Simulation summary

When high quartz (silicon(IV) oxide) ((0001) plane strained biaxially by +3%, remaining dimensions unchanged) is calculated with GGA-PBE (remark: doubtful), the E(ε) − E(0) is 20.86 meV per atom.
When Hf3SiO8 (space group Pmm2) is calculated with BLYP (remark: doubtful), the hole eff. mass (directional harmonic avg.) is 1.374 m_0.
When NiRu (space group P4/mmm) (using the NiFe cell parameters) is calculated with r²SCAN, the average DOS within approximately ±0.2 eV of the Fermi level is 1.042 states/eV per atom, the ⟨vF⟩ is 4.727 10⁵ m/s and the largest atomic spin magnetic moment is 0.000 μ_B.
We ran GGA-PBE on Ru2CTe (space group Pmn21) (+0.8% biaxial strain in the (001) plane) and found that its unit cell dimension a is 3.068 Å, its unit-cell edge length b is 7.535 Å, its c lattice constant is 5.441 Å, its mass density is 9.022 g/cm³, its average distance from each atom to its closest neighbor is 2.157 Å and its distance from tellurium to the closest atom in its first coordination shell is 2.651 Å.
We ran GGA-PBEsol on a two-dimensional crystal of SnSe2 (stannic selenide) and found that its electron band mass is 0.31 m_0.
When hexagonal cadmium(II) selenide is calculated with LDA (remark: without LO-TO splitting), the highest Γ-point phonon frequency is 193 cm-1.
When HgZn2SeTe2 (space group P3m1) is calculated with PET-OMAD-S (machine-learned potential), the average volume per atom is 28 A^3/atom.
When ScGaN2 (space group P3m1) (using the ScAlN2 cell parameters) is calculated with GGA-PBE (remark: without LO-TO splitting), the highest Γ-point phonon frequency is 634 cm-1.
When Mg5ZnO6 (space group C2/m) (ε_biax = -3% in the (001) plane) is calculated with PBEsol+D3, the E(ε) − E(0) is 21.63 meV per atom and the mean in-plane stress σ∥ (positive = tensile) is -12.93 GPa.
We ran optB88-vdW on Sn4Se5S3 (space group P3m1) (remark: doubtful: it includes the strain energy of another functional's geometry) and found that its total energy with respect to the Cm configuration with 58% unlike-atom pairs is 3.348 meV per atom.
When CoNi2Fe2 (space group R3m) is calculated with PET-OMat-S (machine-learned potential), the enthalpy of formation is 0.0 eV atom⁻¹.
We ran PBE+U on MnHg2O3 (space group Pmmn) and found that its average volume per atom is 16 A^3/atom.
When a two-dimensional crystal of HfSnSeS3 (ΔL/L0 = +1.6% along the in-plane direction orthogonal to a shortest lattice vector, other dimensions clamped) is calculated with revPBE (remark: doubtful), the hole eff. mass (directional harmonic avg.) is 0.339 m_0.
When Ga3AlB2N6 (space group Amm2) (under 0.5 GPa pressure) is calculated with vdW-DF-cx, the electron band mass is 0.32 m_0.
When MnFe (space group Pm-3m) (under uniaxial strain of -1.5% in the [111] direction) is calculated with MEAM (force field), the average volume per atom is 12 A^3/atom.
We ran GGA-PBE on LiInAsCl (space group P-6m2) (using the LiInPCl cell parameters) and found that its average distance from each atom to its closest neighbor is 2.458 Å and its average distance from the As site to its 2 nearest neighbors is 2.458 Å.
When K3NiSi2O7 (space group P63/mmc) is calculated with PBE+U, the average volume per atom is 15 A^3/atom.
We ran GGA-PBEsol on MoC2 (space group I4/mmm) and found that its wavenumber of the lowest-lying optical phonon at the Brillouin zone centre (negative if imaginary) is 131.8 cm-1.
We ran PET-MAD-S 1.6 (machine-learned potential) on Pb3ZnTe4 (space group Cmmm) and found that its Hill-averaged shear modulus GH is 19.25 GPa, its VRH Young's modulus is 49.97 GPa, its Poisson's ratio (Hill) is 0.298, its polycrystalline longitudinal sound velocity is 2.942 km s⁻¹, its shear sound speed (polycrystalline) is 1.578 km s⁻¹ and its ΘD (elastic) is 165.0 K.
When SnGe2N4 (space group P21/m) (ε_biax = -0.5% in the (100) plane) is calculated with PBE0@PBE, the theoretical Eg (direct) is 3.281 eV.
We ran GGA-PBEsol on cubic lanthanum aluminium oxide (under +2.25% shear between [001] and [110]) (remark: doubtful) and found that its hole eff. mass (directional harmonic avg.) is 0.904 m_0.
When a two-dimensional crystal of FeSe (iron monoselenide) (+2% uniaxial strain along the shortest lattice vector, other dimensions fixed) is calculated with LDA (remark: doubtful), the wavenumber of the lowest-lying optical phonon at the Brillouin zone centre (negative if imaginary) is 139.7 cm-1.
We ran r²SCAN on In3BN4 (space group P3m1) and found that its hole eff. mass (directional harmonic avg.) is 0.192 m_0.
When BAlSb2 (space group R3m) is calculated with PET-OMAD-S (machine-learned potential), the single-crystal elastic constant C44 is 33.26 GPa, the Poisson's ratio (Hill) is 0.265, the Vickers hardness (empirical model) is 5.486 GPa, the polycrystalline longitudinal sound velocity is 4.747 km s⁻¹, the shear sound speed (polycrystalline) is 2.683 km s⁻¹ and the ΘD (elastic) is 311.8 K.
When PtNiGe2 (space group Pmc21) (under uniaxial strain of -3% in the [001] direction) is calculated with GGA-PBEsol, the average DOS within approximately ±0.2 eV of the Fermi level is 0.308 states/eV per atom, the E(ε) − E(0) is 6.416 meV per atom and the uniaxial tensile stress (negative in compression) is -4.777 GPa.
We ran SevenNet-l3i5 (machine-learned potential) on ScN (scandium(III) nitride) (space group P63/mmc) and found that its Hill-averaged shear modulus GH is 112.4 GPa, its VRH Young's modulus is 282.4 GPa, its energy difference ΔE vs. the rock salt (B1) structure is 313.1 meV per atom, its Poisson's ratio (Hill) is 0.257, its polycrystalline longitudinal sound velocity is 9.092 km s⁻¹ and its shear sound speed (polycrystalline) is 5.202 km s⁻¹.
When InAlSb2 (space group I-42d) (ε_biax = +3% in the (001) plane) is calculated with PBE+D4, the E(ε) − E(0) is 11.40 meV per atom and the mean in-plane stress σ∥ (positive = tensile) is 1.828 GPa.
When InAlPAs (space group Pmm2) is calculated with r²SCAN, the enthalpy of formation is -0.5 eV atom⁻¹.
We ran HSE on CdMnTe2 (space group Cm) and found that its largest atomic spin magnetic moment is 4.423 μ_B.
When HfCrGa4 (space group Pmmm) is calculated with GGA-PBE, the mass density is 8.318 g/cm³, the average distance from each atom to its closest neighbor is 2.653 Å, the unit cell dimension a is 2.967 Å, the unit-cell edge length b is 4.205 Å, the c lattice constant is 8.151 Å and the average distance from the Cr site to its 14 nearest neighbors is 2.940 Å.
When a two-dimensional crystal of BiSBr (bismuth thiobromide) (biaxial strain ε∥ = -0.75%) is calculated with GGA-PBE, the electron affinity χ is 4.9 eV.
In experiments on unstrained WP2 (Cmc21), the volume is 14.64 Å³/atom (diffraction). When WP2 (space group Cmc21) (+1% uniaxial strain along [010]) is calculated with PET-MAD-S 1.6 (machine-learned potential), the average volume per atom is 15 A^3/atom.